First-principles data

ZnGa2SeS3 in Cm was studied in PET-OMat-S+D3(BJ) (machine-learned potential), where its S-wave velocity of the polycrystalline material equals 2.680 km/s and its Θ<sub>D</sub> (elastic) equals 319.9 K.

As<sub>2</sub>BRb<sub>3</sub> in C2/c was studied in SevenNet-0 (machine-learned potential) (remark: doubtful: it relaxed to a cell whose proportions differ from the given one's by over 8%), where its volume per atom equals 36.7 A^3/atom. As measured, it has a volume of 34.62 Å³/atom (diffraction).

Cu<sub>4</sub>PdSb in F-43m was studied in WC, where its ΔH<sub>f</sub> equals -0.03 eV per atom.

Ag<sub>2</sub>Bi<sub>2</sub>Cs<sub>3</sub>Rb in Pm was studied in LC-ωPBE, where its volume per atom equals 42.4 A^3/atom.

Within SevenNet-l3i5 (machine-learned potential), PbSb<sub>2</sub>Zn in I-42d is found to have a ΔH<sub>f</sub> of 0.01 eV per atom.

Al<sub>6</sub>Sr<sub>2</sub>Zn in C2/m was studied in PET-MAD-S 1.6 (machine-learned potential), where its bulk elastic modulus equals 51 GPa.

Within DFT-r2SCAN, CsRbOsO2F4 in Cm is found to have an avg. distance from Rb to its 12 NNs of 3.118 Å and an avg. distance from Cs to its 12 NNs of 3.125 Å.

Within DFT-r2SCAN, GaAl2N3 in Imm2 (-2% biaxial strain in the (001) plane) is found to have an a of 3.059 Å, a b of 9.177 Å, a c-axis lattice parameter of 4.499 Å, a ρ<sub>calc</sub> of 4.357 g cm⁻³, a ⟨d<sub>NN</sub>⟩ of 1.884 Å and a d<sub>min</sub>(N–first shell) of 1.872 Å.

Rb2Na2HfS4 in C222 was studied in DFT-HSE06, where its ρ<sub>calc</sub> equals 2.871 g cm⁻³, its ⟨d<sub>NN</sub>⟩ equals 2.726 Å, its a equals 6.585 Å, its b equals 13.88 Å, its c-axis lattice parameter equals 6.629 Å and its average nearest-neighbor distance at the 4-coordinate Na site equals 2.765 Å.

Within DFT (LDA), Cd<sub>5</sub>OTe<sub>4</sub> in I-4m2 is found to have a calculated VBM–CBM gap of 0.34 eV.

C<sub>3</sub>Ge<sub>2</sub>Si<sub>5</sub> in I-4m2 ((001) in-plane biaxial strain of +1.6%, no out-of-plane cell relaxation) was studied in DFT-PBEsol (remark: without LO-TO splitting), where its highest optical phonon frequency at Γ equals 695 1/cm.

KRbS<sub>4</sub>Sc<sub>2</sub> in P-6m2 was studied in WC, where its calculated min. direct gap equals 2.478 eV.

ordered In<sub>0.4</sub>Ga<sub>0.6</sub>As in Imm2 was studied in PET-OMat-S (machine-learned potential), where its ΔH<sub>f</sub> equals -0.28 eV per atom.

Within DFT-HSE06, molybdenum diarsenide in C2/m (ε_[001] = +1.5%, uniaxial) is found to have a volume per atom of 16.7 A^3/atom. Measurements on unstrained MoAs2 (C2) find a volume of 16.77 Å³/atom (diffraction).

Hf2ZrN in Cmmm (-1.2% uniaxial strain along [010]) was studied in DFT-PBEsol (remark: without LO-TO splitting), where its highest optical phonon frequency at Γ equals 636 1/cm.

LaSSeY in R3m was studied in DFT-r2SCAN, where its ρ(300 K) equals 33.9 micro-ohm cm.

Within DFT-HSE06, In<sub>2</sub>ZnZr in P4/mmm is found to have a mean density of states in a window of roughly ±0.4 eV centred on E<sub>F</sub> of 0.227 states/eV per atom and a maximum phonon frequency at Γ (simulation cell) of 230.0 1/cm.

GeS<sub>3</sub>Se<sub>3</sub>Zr<sub>2</sub> in P3m1 ((10-10) in-plane biaxial strain of +1.5%, no out-of-plane cell relaxation) was studied in rVV10 (remark: without LO-TO splitting), where its highest optical phonon frequency at Γ equals 310 1/cm.

Within DFT-PBEsol, As<sub>4</sub>GaInV<sub>2</sub> in Amm2 is found to have a VRH Poisson's ratio of 0.400, a polycrystalline P-wave velocity of 3.934 km/s, a S-wave velocity of the polycrystalline material of 1.608 km/s and a Θ<sub>D</sub> (elastic) of 188.7 K.

Within MS-PBEl, AsLaTi in P4/nmm is found to have a volume per atom of 22.5 A^3/atom.

Ag<sub>2</sub>BGaS<sub>3</sub>Se in P1 was studied in DFT (LDA) (remark: doubtful), where its harmonic mean of the directional hole effective masses equals 0.681 m_0.

half-Heusler BiCuMg was studied in optB88-vdW (remark: without LO-TO splitting), where its highest optical phonon frequency at Γ equals 179 1/cm.

Within HSE12, AlCoPt<sub>2</sub> in P4/mmm is found to have a calculated VBM–CBM gap of 0.00 eV.

zinc telluride in P4<sub>2</sub>/mnm was studied in PBEsol+D3(BJ), where its calculated VBM–CBM gap equals 1.25 eV. Experimentally, ZnTe (F-43m) has a band gap of 2.39 eV (2 K).